Calculated properties

Task: estimate the PBE0@PBE result for orthorhombic Al$_3$B$_5$N$_8$ (Pmm2) (under 6 GPa).
Answer: computed E$_{gap}$ 4.81 eV

Q: What does optB88-vdW give for AlP (P63/mmc)?
A: The computed E$_{gap}$ is 1.03 eV.
When AlP (zincblende, F-43m) is measured, the band gap is 2.41 eV (298 K, indirect).

Q: What does DFT-LDA give for monoclinic MnFe$_2$ (C2/m) (uniaxial strain ∥ [001]: -2.4%)?
A: The computed E$_{gap}$ is 0.00 eV.

Q: What does GW (G₀W₀@LDA) give for rock-salt BaSe (Fm-3m)?
A: The computed E$_{gap}$ is 3.01 eV.
In the lab, it shows a band gap of 3.42 eV (NaCl type, single crystal, 2 K, indirect, X conduction band to Γ valence band).

Task: estimate the PBE+D3(BJ) result for MoSTe (R3m).
Answer: computed E$_{gap}$ 0.36 eV

Task: estimate the DFT (PBE) result for Sr2CaTa3O9 (P4/mmm).
Answer: computed E$_{gap}$ 0.00 eV

Q: What does DFT (r2SCAN) give for tetragonal ordered ZnSe$_{0.5}$Te$_{0.5}$ (P$\bar{4}$m2) ((100) in-plane biaxial strain of +1%, no out-of-plane cell relaxation)?
A: The computed E$_{gap}$ is 1.42 eV.
Measurements on unstrained ZnSe0.5Te0.5 (alloy, F-43m) find a band gap of 2.3 eV.

Q: What does SCAN give for rhombohedral ordered MnPS$_{1.5}$Se$_{1.5}$ (R3)?
A: The computed E$_{gap}$ is 1.71 eV.

Task: estimate the DFT (PBEsol) result for trigonal ordered Cd$_{0.5}$Zn$_{0.5}$S$_{0.5}$Se$_{0.5}$ (P3m1) ((0001) plane strained biaxially by -0.75%).
Answer: computed E$_{gap}$ 0.69 eV
As measured, Cd0.5Zn0.5S0.5Se0.5 (wurtzite, P63mc) has a band gap of 2.43 eV (film, 300 K, optical transmission).

Q: What does DFT (PBE) give for tetragonal Pb$_3$SnTi$_2$O$_9$ (P4mm) ((001) plane strained biaxially by -1.5%)?
A: The computed E$_{gap}$ is 1.68 eV.

Q: What does HSE06@PBE give for orthorhombic Au$_3$TaS$_2$Te$_2$ (Cmm2) ((010) in-plane biaxial strain of -2.4%, no out-of-plane cell relaxation)?
A: The computed E$_{gap}$ is 1.45 eV.

Q: What does DFT-LDA give for monoclinic ordered Sn$_{0.3}$Ge$_{0.4}$Si$_{0.3}$ (Cm) ((001) plane strained biaxially by -2%)?
A: The computed E$_{gap}$ is 0.00 eV.